{"formula": "CuHgGaTe3", "sg": "Cm, #8", "xc": "r2SCAN meta-GGA", "volume [Å³ per atom]": 29.8}
{"formula": "RbMnSe2", "sg": "I-4m2, #119", "xc": "HSE06 hybrid DFT", "volume [Å³ per atom]": 29.2}
{"formula": "TaCu5", "sg": "P4/mmm, #123", "xc": "rMS-RPBEl", "volume [Å³ per atom]": 12.6}
{"formula": "HfTiNbCu", "sg": "P4mm, #99", "xc": "r2SCAN meta-GGA", "volume [Å³ per atom]": 17.1}
{"formula": "CdSnSiO5", "sg": "C2/c", "case": "at 4 GPa", "xc": "HSE06 hybrid DFT", "volume [Å³ per atom]": 11.9}
{"formula": "BaAl2PtAu", "sg": "I4mm", "xc": "rMS-RPBEl", "volume [Å³ per atom]": 22.4}
{"formula": "L12 Fe3Pt", "xc": "BEEF-vdW", "volume [Å³ per atom]": 13.2, "measured": "volume 14.49 Å³/atom (diffraction)"}
{"formula": "Al3PAsSb", "sg": "Cm", "xc": "r2SCAN meta-GGA", "volume [Å³ per atom]": 24.0}
{"formula": "Mo2RhNi", "sg": "P4/mmm", "xc": "GGA-PBEsol", "volume [Å³ per atom]": 13.5}
{"formula": "MoCu2", "sg": "P6/mmm, #191", "xc": "GGA-PBEsol", "volume [Å³ per atom]": 12.6}
{"formula": "FrRb3TeSe", "sg": "I212121, #24", "xc": "r2SCAN meta-GGA", "volume [Å³ per atom]": 50.4}
{"formula": "Y3Lu3Ru4In2", "sg": "I4/mmm", "xc": "GGA-PBEsol", "volume [Å³ per atom]": 20.6}